lutetium copper antimonide Lu<sub>3</sub>Cu<sub>3</sub>Sb<sub>4</sub> (space group I-43d, #220) by r2SCAN+rVV10 → incompressibility 90 GPa
half-Heusler ZrCoSb, temperature: 300 by DFT (r2SCAN) → κ<sub>ph</sub> ∥ c (300 K, BTE, r2SCAN) 26.31 W/(m·K); vs observed: thermal conductivity 15.13 W/(m K) (polycrystal, 300 K, less the electrons' part, laser flash)